| Crystal | Symmetry | Case | Functional | Remark | Volume per atom [Å³/atom] | observed |
|---|---|---|---|---|---|---|
| TaNbGaC | Pm | 1 + 1 superlattice | DFT (PBEsol) | - | 14.1 | - |
| ZrNb2MoS8 | No. 8 | - | rev-vdW-DF2 | - | 19.6 | - |
| Pt2AgGa | No. 123 | - | MACE-MPA-0 (machine-learned potential) | - | 15.8 | - |
| wurtzite CdSe | P63mc | - | HSE06 hybrid DFT | - | 29.0 | volume = 28.05 Å³/atom (diffraction) |
| ZnSe | No. 136 | - | r2SCAN meta-GGA | - | 23.9 | ZnSe (F-43m): volume = 22.55 Å³/atom (diffraction) |
| CsCl-type PdAl | - | - | DFT (PBEsol) | - | 14.1 | - |
| orthorhombic Cu3Ge | - | - | r2SCAN meta-GGA | - | 12.4 | - |
| LiPd2 | No. 227 | - | BLYP | - | 17.8 | - |
| CaMnO2 | Pmmn | 2 + 2 superlattice | rigid-ion Morse (force field) | - | 12.3 | - |
| L12 TiAl3 | - | - | HSE06 hybrid DFT | - | 15.5 | - |
| BaCuSi2 | No. 63 | - | r2SCAN meta-GGA | - | 21.4 | - |
| 3R-MoSe2 | R3m | - | r2SCAN+D3(BJ) | - | 20.5 | - |
| Ti6O | P-31m | - | MACE-MPA-0 (machine-learned potential) | - | 15.2 | volume = 15.43 Å³/atom (diffraction) |
| Cr4In | No. 87 | - | DFT-LDA | not the ground state; doubtful | 12.4 | - |
| BaIrS2 | No. 63 | - | HSE12+SOC | - | 24.8 | - |
| WCo | No. 51 | - | r2SCAN meta-GGA | - | 12.9 | - |